First-principles data

Calculations on In3P2Sb (I-4m2) (at 2 gigapascals) with HSE06 yield a calculated energy gap of 0.79 eV.
With WC, we obtain for Lu2RuNi3 (R-3m) a calculated energy gap of 0.00 eV.
With PBEsol, we obtain for LiBaAgVSe4 (I-4) a calculated energy gap of 0.00 eV.
With r²SCAN+D3(BJ), we obtain for Mg2HgZnS4 (R3m) a calculated energy gap of 1.58 eV.
With MN12-L, we obtain for TiNiSi4 (R-3m) (ε_[11-20] = +1.5%, uniaxial) a calculated energy gap of 0.00 eV.
Calculations on ScAlN2 (P3m1) with MS0 yield a calculated energy gap of 3.50 eV.
Calculations on MgCaO2 (R-3m) ((0001) in-plane biaxial strain of -2.4%) with HSE06 yield a calculated energy gap of 5.99 eV.
With r2SCAN, we obtain for LiGeP (P3m1) a calculated energy gap of 0.76 eV.
Calculations on Mg2Cd2S3Te (Cmmm) with PBEsol+D3(BJ) yield a calculated energy gap of 0.00 eV.
Calculations on K3Ag2AuCl6 (C2/m) with BEEF-vdW (remark: doubtful: it relaxed to a cell whose proportions differ from the given one's by over 8%) yield a calculated energy gap of 3.37 eV.
With PBEsol, we obtain for LaZnGa (Ima2) a calculated energy gap of 0.00 eV.
Calculations on TiWS2Te2 (P-6m2) (ε_[11-20] = -2%, uniaxial) with HSE06 yield a calculated energy gap of 0.00 eV.
Calculations on AgGaP2Se4S2 (C2) with HLE17 yield a calculated energy gap of 1.22 eV.
Calculations on CdZn2SSe2 (I-4m2) with HSE06 yield a calculated energy gap of 2.12 eV.
Calculations on BaCu3O4 (Cmmm) ((010) in-plane biaxial strain of +1%) with HSE06 (remark: doubtful) yield a calculated energy gap of 2.65 eV.
With PBEsol, we obtain for Fe3Co4Ge (P4/mmm) a calculated energy gap of 0.00 eV.
With MS1, we obtain for Mg2Be3S4Se (Imm2) a calculated energy gap of 3.08 eV.
Calculations on SiSeS (I212121) with PBEsol+D3(BJ) yield a calculated energy gap of 2.05 eV.
With HSE06, we obtain for LiLuSTe (P3m1) a calculated energy gap of 2.49 eV.
Calculations on Hf3NbC4 (Pm-3m) (on the lattice of Hf3ZrC4) with HSE03 yield a calculated energy gap of 0.00 eV.
With HSE12s+SOC, we obtain for W2MoGeC4 (P3m1) a calculated energy gap of 0.00 eV.
Calculations on CsRb2Br3 (P-3m1) with r2SCAN yield a calculated energy gap of 4.86 eV.
With HSE06, we obtain for MgZn3Se3Te (Pmm2) (on the lattice of CdZn3Se3Te) a calculated energy gap of 2.08 eV.
Calculations on Ag2AuSn2 (P3m1) (on the lattice of Pd2AuSn2) with HSE06 yield a calculated energy gap of 0.00 eV.
With HISS, we obtain for PtAu (P63/mmc) a calculated energy gap of 0.00 eV. Experimentally, Au0.5Pt0.5 (alloy) has a band gap of 0 eV (metallic, no gap).
Calculations on HfZr4Zn3 (P4/mmm) with HSE06 yield a calculated energy gap of 0.00 eV.
With HSE06+D3, we obtain for HfSnS4 (P3m1) (ε_[1-100] = +1.5%, uniaxial) a calculated energy gap of 2.04 eV.
Calculations on thortveitite-type scandium pyrogermanate ((100) in-plane biaxial strain of +0.75%) with HSE06 yield a calculated energy gap of 6.27 eV.
Calculations on MgTe (magnesium telluride) (R3m) with LC-ωPBE yield a calculated energy gap of 7.84 eV. When MgTe (F-43m) is measured, the band gap is 3.67 eV (2 K).
Calculations on CdHgZn2Se4 (P-42m) with r2SCAN yield a calculated energy gap of 0.79 eV.
With HSE06, we obtain for K3HCl2 (P-3m1) (+1.5% uniaxial deformation along [11-20], cell otherwise fixed) a calculated energy gap of 4.61 eV.
Calculations on SbTe5 (P2/m) ((001) in-plane biaxial strain of +1%) with PBEsol yield a calculated energy gap of 0.00 eV.